{"compound": "cubic spinel cadmium chromite", "method": "r2SCAN0", "formation energy [eV per atom]": -2.3}
{"compound": "Re2P", "space_group": "Pnma", "method": "vdW-DF3-opt2", "lattice constant a [Å]": 5.551, "lattice constant b [Å]": 2.947, "lattice constant c [Å]": 10.070, "expt.": "a = 5.54, b = 2.939, c = 10.04 Å (diffraction, on the paper's own axes)"}
{"compound": "ZnAl2O4 spinel", "space_group": "Fd-3m", "method": "r2SCAN0", "highest phonon at Γ with LO-TO splitting [cm⁻¹]": 862}
{"compound": "TiNiSb", "space_group": "F-43m", "method": "rVV10", "lattice constant a [Å]": 5.992, "expt.": "a = 5.872 Å (diffraction)"}
{"compound": "tiemannite (mercury selenide)", "method": "revPBE", "elastic constant C33 [GPa]": 47.5, "elastic constant C44 [GPa]": 20.9, "elastic constant C66 [GPa]": 20.9, "expt.": "C44 = 22.01 GPa (300 K, 10 MHz ultrasonic pulse-echo)"}
{"compound": "EuGa2Se4", "space_group": "Fddd", "method": "PBEsol", "lattice constant a [Å]": 12.686, "lattice constant b [Å]": 20.987, "lattice constant c [Å]": 21.210, "expt.": "a = 12.736, b = 21.336, c = 21.579 Å (diffraction, on the paper's own axes)"}
{"compound": "mercuric chloride (HgCl2)", "space_group": "Pnma", "method": "MS2", "volume [Å³ per atom]": 29, "expt.": "volume = 27.37 Å³/atom (diffraction)"}
{"compound": "HoPt2", "space_group": "Fd-3m", "method": "SCAN", "volume [Å³ per atom]": 18, "expt.": "volume = 18.19 Å³/atom (diffraction)"}
{"compound": "NaYbP2S6", "space_group": "P-1", "method": "revPBE", "spin moment of Yb [μB]": 0.50}
{"compound": "zinc-blende cadmium selenide", "method": "optB86b-vdW", "volume [Å³ per atom]": 29, "expt.": "CdSe (P63mc): volume = 28.05 Å³/atom (diffraction)"}
{"compound": "NaCl-type strontium telluride", "system": "on the r2SCAN+rVV10 structure", "method": "mTASK", "calculated least direct gap [eV]": 4.23, "expt.": "smallest direct gap = 3.6 eV (optical spectroscopy)"}
{"compound": "NaCl-type rubidium iodide", "system": "on the r2SCAN+rVV10 structure", "method": "r2SCAN+rVV10 with independent particles and HSE06's gap, where absorption reaches 1 per μm", "calculated optical gap [eV]": 4.94, "expt.": "band gap = 6.1 eV (rocksalt)"}
{"compound": "strontium lithium nitridoaluminate (LiSrAl3N4)", "space_group": "P-1", "method": "LAK", "volume [Å³ per atom]": 12}
{"compound": "inverse Heusler Fe2CoGa", "method": "rev-vdW-DF2", "lattice constant a [Å]": 5.684}
{"compound": "KV2O4(IO3)3", "space_group": "Ima2", "system": "on the r2SCAN structure", "method": "an optimally tuned hybrid with spin-orbit coupling", "calculated least direct gap [eV]": 3.43}
{"compound": "chromium(III) fluoride (CrF3)", "space_group": "R-3c", "method": "r2SCANh", "volume [Å³ per atom]": 12}
{"compound": "BaMn2P2", "space_group": "I4/mmm", "method": "B3LYP", "lattice constant a [Å]": 4.140, "lattice constant c [Å]": 13.446, "expt.": "a = 4.038, c = 13.065 Å (ThCr2Si2-type tetragonal, 300 K, powder XRD)"}
{"compound": "cubic barium stannate", "method": "PBE", "remark": "of the electrons alone, at long wavelengths", "refractive index": 2.28, "birefringence": 0.000, "expt.": "refractive index = 2.2 (cubic perovskite, single crystal, at 400 nm)"}
{"compound": "K2CuGa3Se6", "space_group": "C2/c", "system": "on the r2SCAN+rVV10 structure", "method": "HISS", "calculated band gap [eV]": 2.9}
{"compound": "TlAgTe2", "space_group": "I-4m2", "method": "revTPSS", "formation energy [eV per atom]": 0.0, "expt.": "formation enthalpy = -0.1853 eV/atom (298 K, EMF)"}
{"compound": "KY(TeO3)2", "space_group": "Pnma", "method": "r²SCAN", "calculated least direct gap [eV]": 3.43}
{"compound": "filled skutterudite CeFe4P12", "space_group": "Im-3", "method": "AM05", "bulk modulus [GPa]": 184, "expt.": "bulk modulus = 162 GPa (filled skutterudite, high-pressure X-ray diffraction)"}
{"compound": "Ni2NbAl", "space_group": "Fm-3m", "method": "r2SCAN+D3", "formation energy [eV per atom]": -0.5}
{"compound": "pyrite-type OsS2", "space_group": "Pa-3", "system": "on the r2SCAN structure", "method": "CAM-B3LYP", "calculated least direct gap [eV]": 3.68}
{"compound": "argyrodite-type Ag7AsS6", "method": "HSE06", "lattice constant a [Å]": 10.599, "expt.": "a = 10.475 Å (diffraction)"}
{"compound": "CsPbI2Br", "space_group": "Pnma", "method": "HSE06", "volume [Å³ per atom]": 46, "expt.": "CsPbI2Br (P21/m): volume = 48.16 Å³/atom (295 K, diffraction)"}
{"compound": "NdScO3", "space_group": "Pnma", "method": "r2SCAN+D3", "formation energy [eV per atom]": -3.8}
{"compound": "LiCAF (LiCAF)", "method": "r2SCAN0", "calculated band gap [eV]": 11.6, "expt.": "band gap = 12.65 eV (Li2ZrF6 type)"}
{"compound": "spinel nickel chromite", "space_group": "Fd-3m", "method": "LAK", "spin moment of Ni [μB]": 1.63, "spin moment of Cr [μB]": 2.45, "expt.": "NiCr2O4 (Fddd): ordered moment = 1.83 μB (for Ni, 2 K, neutron powder diffraction), ordered moment = 1.49 μB (for Cr, 2 K, neutron powder diffraction)"}
{"compound": "barium hexaferrite (BaFe12O19)", "space_group": "P6_3/mmc", "method": "PBE", "formation energy [eV per atom]": -1.4}
{"compound": "thorium sesquisulfide (Th2S3)", "space_group": "Pnma", "method": "r2SCAN, corrected for spin-orbit coupling", "formation energy [eV per atom]": -2.2, "expt.": "formation enthalpy = -258.6 kcal/mol, or -2.243 eV/atom (298 K, solution calorimetry)"}
{"compound": "mercurous sulfate (Hg2SO4)", "space_group": "P2/c", "method": "BLYP", "calculated least direct gap [eV]": 2.41}